| Compound | Symmetry | Case | Method | Remark | Heat of formation [eV/atom] | experimental value |
|---|---|---|---|---|---|---|
| PbMoSe4 (lead molybdenum selenide) | P3m1 | - | PET-MAD-S 1.6 (machine-learned potential) | doubtful: it includes the strain energy of another functional's geometry | -0.1 | - |
| In3Ga2P2As3 | R3m | - | SevenNet-0 (machine-learned potential) | - | -0.3 | - |
| InGa2N3 (indium gallium nitride) | P3m1 | - | PET-MAD-S 1.6+D3(BJ) (machine-learned potential) | - | -0.5 | - |
| Lu3MnFe2Sn6 intermetallic | Cmmm | - | GGA-PBE | - | -0.3 | - |
| AlCu intermetallic | P-6m2 | - | PET-OMat-S (machine-learned potential) | - | -0.1 | AlCu (C2/m): formation enthalpy -9.8 kcal/mol (298 K) |
| TiNiSi2 (titanium nickel silicide) | Pmn21 | - | PET-OMat-S (machine-learned potential) | - | -0.5 | - |
| B2 CuTi | - | - | revPBE | - | -0.1 | CuTi (P4/nmm): formation enthalpy -19.2 kJ/mol (powder, high-temperature calorimetry) |
| MgIn3 intermetallic | Pm-3m | - | GGA-PBE | - | 0.0 | - |
| Pb2TaSnO6 (lead tantalum tin oxide) | P4/mmm | - | GGA-PBE | - | -1.7 | - |
| ordered Sn0.0625Si0.25Ge0.6875 | Pm | - | revTPSS | doubtful: it includes the strain energy of another functional's geometry | 0.0 | - |
| BiSbS3 | - | atomically thin sheet | GGA-PBEsol | - | -0.3 | - |
| RuCuTi2 | P4/mmm | - | GGA-PBE | doubtful: it includes the strain energy of another functional's geometry | -0.4 | - |